Simulation summary

- In2Al4P3As3 [P3m1]: MACE-MPA-0 (machine-learned potential) cell volume per atom 23.8 Å^3/atom
- Hg3 S1 Te2 [C2, No. 5]: MACE-MPA-0 (machine-learned potential) cell volume per atom 32.2 Å^3/atom
- Al2 C1 [P6_3/mmc, No. 194]: PBEsol+D3 cell volume per atom 13.0 Å^3/atom
- Rh2 Ru1 Sc3 [P-3m1, No. 164]: PET-OMAD-S (machine-learned potential) cell volume per atom 16.0 Å^3/atom
- As1 Cs1 K1 Li4 P1 [Pmm2, No. 25]: DFT-HSE06 cell volume per atom 24.4 Å^3/atom
- KGaC2O6 [R-3]: DFT (LDA) cell volume per atom 11.4 Å^3/atom
- Au2 Cu1 Pt3 [P-3m1, No. 164]: SevenNet-l3i5 (machine-learned potential) cell volume per atom 15.9 Å^3/atom
- Mo1 N3 Ti1 Zr1 [P312, No. 149]: DFT-r2SCAN cell volume per atom 10.7 Å^3/atom
- Al2 As7 In5 [R3m, No. 160]: DFT-PBEsol cell volume per atom 26.6 Å^3/atom
- S2 Sn1 [Pna2_1, No. 33]: DFT-PBEsol cell volume per atom 27.3 Å^3/atom
- Mg3 Se2 Te3 Zn2 [Imm2, No. 44]: SevenNet-0 (machine-learned potential) cell volume per atom 29.6 Å^3/atom
- ordered W0.75Mo0.25Ta2 [Immm, No. 71], at 4 GPa: r²SCAN+SOC cell volume per atom 16.9 Å^3/atom
- BaCuSn3 [I4mm], -1% biaxial strain in the (100) plane: DFT-HSE06 cell volume per atom 27.1 Å^3/atom
- Bi2 S6 Sr1 [P-31m, No. 162], under uniaxial strain of +2% in the [1-100] direction: SevenNet-l3i5 (machine-learned potential) cell volume per atom 28.4 Å^3/atom
- Po3Se4S2 [P1]: PET-MAD-S 1.6+D3(BJ) (machine-learned potential) cell volume per atom 28.6 Å^3/atom
- NaTlFe2Se4 [C2]: DFT-PBEsol cell volume per atom 23.6 Å^3/atom
- Ag1 In1 Mg2 Se4 [I-42m, No. 121]: PET-OMat-S+D3(BJ) (machine-learned potential) cell volume per atom 26.7 Å^3/atom
- wurtzite GaP [P6_3mc, No. 186], biaxially strained by -1.5% in the (11-20) plane: GFN1-xTB (tight binding) cell volume per atom 22.1 Å^3/atom; vs observed: unstrained GaP (F-43m): volume = 20.24 Å³/atom (diffraction)
- Hg1 Sb4 Sn2 Zn1 [I-4, No. 82]: DFT-PBEsol cell volume per atom 32.6 Å^3/atom
- S2 Se2 Sn1 Ti1 [C2, No. 5]: PET-OMAD-S (machine-learned potential) (remark: doubtful: it relaxed to a cell whose proportions differ from the given one's by over 8%) cell volume per atom 30.1 Å^3/atom
- CsRb5OTe2 [Cm]: DFT-PBEsol cell volume per atom 36.8 Å^3/atom
- Ag2 Sr1 Te2 [P-3m1, No. 164]: PET-OMAD-S (machine-learned potential) cell volume per atom 28.1 Å^3/atom
- ordered Zn0.5Cd0.5I2 [P222_1, No. 17]: DFT-r2SCAN cell volume per atom 41.3 Å^3/atom
- Ac1 Br1 Mg1 Sn1 [R-3m, No. 166]: r²SCAN+D3(BJ) cell volume per atom 32.8 Å^3/atom